Computed values

rev-vdW-DF2 gives GeS [No. 160] ((0001)-plane biaxial strain: -1%) a volume of 20 Å³/atom. As measured, unstrained GeS (Pnma) has a volume of 20.48 Å³/atom (diffraction).
PBE+D3(BJ) gives VSnS4 [P3m1] (spins alternating (0001) planes) a max. atomic spin moment m$_s$ of 1.106 Bohr magnetons and an energy relative to the ferromagnetically initialized configuration of -0.12 meV per V atom.
DFT-LDA gives BaCuIrAs2 [I-4m2] an E$_{form}$ of -0.5 eV per atom.
PBE+SOC predicts that CuSe [P4/nmm] (+0.8% biaxial strain in the (001) plane) has a DOS within ~0.2 eV of E$_F$ of 0.696 states/eV per atom.
r²SCAN+D3(BJ) predicts that W3MoS4Te4 [Pm] has an E$_{form}$ of -0.4 eV per atom.
r²SCAN+D3(BJ)+SOC gives ordered Hf$_{0.5}$Zr$_{0.5}$O$_2$ [No. 115] a lowest zone-centre optic mode frequency (negative when imaginary) of 86.72 cm^-1.
DFT (PBEsol) predicts that Ru$_2$PtNi [No. 123] has a theoretical density of 14.44 g/cc, a mean NN distance of 2.621 Å, a unit cell dimension a of 3.706 Å, a lattice parameter c of 3.818 Å and a mean bond length between the Ru site and its 12 nearest neighbours of 2.647 Å.
rigid-ion Morse (force field) predicts that BaSrO2 [R-3m] (+1.5% shear strain between [0001] and [11-20]) has a lowest zone-centre optic mode frequency (negative when imaginary) of 102.1 cm^-1.
DFT (PBEsol) gives cubic perovskite PbHfO$_3$ (Pm-3m starting model) a lowest zone-centre optic mode frequency (negative when imaginary) of -111.8 cm^-1, a mean high-frequency relative permittivity of 6.706, a long-wavelength refractive index n$_∞$ averaged over polarisation directions of 2.590 and a double refraction (n$_e$ − n$_o$) of 0.000.
PET-OMat-S (machine-learned potential) gives ordered In$_{0.75}$Al$_{0.25}$ [No. 187] a volume of 26 Å³/atom.
DFT-LDA gives rock salt YP a Fermi-level density of states of 0.116 states/eV per atom.
r2SCAN meta-GGA gives Pt$_3$NiGe$_2$Si$_2$ [No. 6] (uniaxial [001] strain of -2.4%) a DOS within ~0.4 eV of E$_F$ of 0.264 states/eV per atom, an energy relative to the unstrained structure of 4.266 meV/atom and a longitudinal stress in uniaxial tension (+) or compression (−) of -3.882 GPa.
rev-vdW-DF2 gives PbSn$_5$O$_6$ [No. 99] ((001)-plane biaxial strain: +1.5%) a perpendicular strain ε$_⊥$ along the (001) normal of -1.387 %.
rVV10 predicts that PtNi3GeSi3 [Pm] has a volume of 14 Å³/atom.
MACE-MPA-0 (machine-learned potential) predicts that ReTcB4 [C2/m] (+0.75% biaxial strain in the (001) plane) has an energy relative to the unstrained structure of 2.087 meV/atom and an average in-plane stress (σ$_{xx}$ + σ$_{yy}$)/2 (tensile > 0) of 4.848 GPa.
GFN1-xTB (tight binding) gives In$_5$AlP$_4$As$_2$ [No. 156] a volume of 26 Å³/atom.